Hf2Ta3NbC4 in C2 / r²SCAN / average distance between Nb and its 4 nearest neighbours: 2.191 Å / average distance between Ta and its 4 nearest neighbours: 2.175 Å
Al1 Ga2 P1 Sb2 in I4̄m2, tetragonal / LDA / softest optical mode frequency at q = 0 (negative if unstable): 61.51 cm^-1
ScAuGaAl4 in P4/mmm / revTPSS / cell volume per atom: 17.6 Å3/atom
Cd3 Ge1 N1 in Pm3̄m, cubic / MS2 / cell volume per atom: 18.8 Å3/atom
Mo1 S5 Se1 Ti2 in P3m1, trigonal / r2SCAN+rVV10 / cell volume per atom: 19.1 Å3/atom
CdAl4Sb4Te in R3m / LAK (remark: doubtful: it includes the strain energy of another functional's geometry) / E_f: -0.30 eV/atom
As2 Nb5 P4 Ta1 in Imm2, orthorhombic, under biaxial strain of -3% in the (001) plane, other dimensions fixed / r²SCAN / calculated band gap E_g: 0.00 eV
N1 O1 P1 in I2₁2₁2₁, orthorhombic, +2% isotropic strain within the (010) plane / r²SCAN / cell volume per atom: 12.9 Å3/atom
orthorhombic tridymite (SiO₂) in C222₁, orthorhombic, pressurized to 4.5 GPa / non-SCC DFTB (tight binding) / cell volume per atom: 11.7 Å3/atom; vs experiment: SiO2 (C2221) at ambient pressure: volume 15.08 Å³/atom (diffraction)
In3Ga2Al2Sb7 in R3m / PET-OMAD-S+D3(BJ) (machine-learned potential) / softest optical mode frequency at q = 0 (negative if unstable): 22.48 cm^-1
Cr1 Nb3 V2 in Cmmm, orthorhombic, under biaxial strain of +3.6% in the (001) plane, other dimensions fixed / r²SCAN / ⟨d_NN⟩: 2.721 Å / smallest first-neighbour distance of niobium: 2.719 Å / largest Nb–ligand distance in the first coordination shell: 3.357 Å
Se3 Ti1 in P2₁/m, monoclinic, shear strain of +3.6% between the [010] and [100] directions / r2SCAN+D3(BJ) (remark: doubtful: the gap is so narrow that the bands may be crossed or inverted) / calculated band gap E_g: 0.05 eV
rhombohedral alite (Ca₃SiO₅), -3.6% isotropic strain within the (101̄0) plane / AM05 / calculated E_g^dir: 3.325 eV
Ga1 In2 N3 in P3̄m1, trigonal, -2% isotropic strain within the (0001) plane / GGA-PBEsol / strain energy per atom: 13.19 meV per atom / direction-averaged in-plane stress σ_ip (positive for tension): -9.264 GPa
AlB2P2Sb in P3m1 / RPA@r2SCAN / E_f: -0.12 eV/atom
F6 Hg1 Tl1 in P1̄, triclinic / rVV10 (remark: without LO-TO splitting) / highest phonon wavenumber at q = 0 (without LO–TO splitting): 462 cm^-1